Simulation summary

As measured, LuH2 (Fm-3m) has a volume of 10.62 Å³/atom (diffraction).
Q: What does HSEsol give for fluorite-type LuH2?
A: The mean atomic volume is 10.3 A^3/atom.

In the lab, BaIn2O4 (P21/c) shows a volume of 14.68 Å³/atom (diffraction).
Task: estimate the vdW-DF-cx result for BaIn2O4 (P21/c).
Answer: mean atomic volume 14.8 A^3/atom

Task: estimate the vdW-DF-cx result for Heusler Ru2HfSn (Fm-3m).
Answer: mean atomic volume 16.2 A^3/atom

Q: What does rev-vdW-DF2 give for BiAgCs2Br6 (Fm-3m, no. 225)?
A: The mean atomic volume is 36.0 A^3/atom.

Experiment gives K3B6O10Br (R3m) a volume of 13.08 Å³/atom (293 K, diffraction).
Q: What does PBE0 give for K3B6O10Br (R3m, no. 160)?
A: The mean atomic volume is 13.2 A^3/atom.

In experiments on Rb4GeP4S12 (C2/c), the volume is 27.35 Å³/atom (293 K, diffraction).
Q: What does RPBE give for Rb4GeP4S12 (C2/c, no. 15)?
A: The mean atomic volume is 35.4 A^3/atom.

Task: estimate the vdW-DF-cx result for chalcopyrite GaLiTe2 (I-42d, no. 122).
Answer: mean atomic volume 29.8 A^3/atom

As measured, NbB (Cmcm) has a volume of 11.39 Å³/atom (diffraction).
Q: What does rev-vdW-DF2 give for CrB-type NbB?
A: The mean atomic volume is 11.4 A^3/atom.

Q: What does vdW-DF2 give for TiCo2Si (Fm-3m, no. 225)?
A: The mean atomic volume is 12.6 A^3/atom.

Measurements on ZnB12O14(OH)10 (P21/c) find a volume of 8.94 Å³/atom (296 K, diffraction).
Q: What does r2SCANh give for ZnB12O14(OH)10 (P21/c)?
A: The mean atomic volume is 8.8 A^3/atom.

Q: What does r2SCAN+D4 give for spinel Sn3N4 (Fd-3m)?
A: The mean atomic volume is 13.1 A^3/atom.

In experiments on CsTa3O12Se2 (P-3m1), the volume is 15.47 Å³/atom (293 K, diffraction).
Q: What does PBE0 give for CsTa3O12Se2 (P-3m1, no. 164)?
A: The mean atomic volume is 16.0 A^3/atom.

As measured, Bi2S3 (Pnma) has a volume of 25.11 Å³/atom (diffraction).
Task: estimate the RPBE result for bismuthinite (Bi2S3) (Pnma) (remark: it relaxed far from the starting structure).
Answer: mean atomic volume 35.2 A^3/atom

As measured, B6O (R-3m) has a volume of 7.34 Å³/atom (diffraction).
Task: estimate the r2SCAN+D4 result for B6O (R-3m).
Answer: mean atomic volume 7.3 A^3/atom

As measured, RbCl (Fm-3m) has a volume of 35.63 Å³/atom (diffraction).
Task: estimate the r2SCAN+rVV10 result for rock salt RbCl.
Answer: mean atomic volume 35.1 A^3/atom

As measured, NbSbO4 (Pna21) has a volume of 13.47 Å³/atom (diffraction).
Q: What does r2SCAN0 give for stibiocolumbite (NbSbO4)?
A: The mean atomic volume is 13.4 A^3/atom.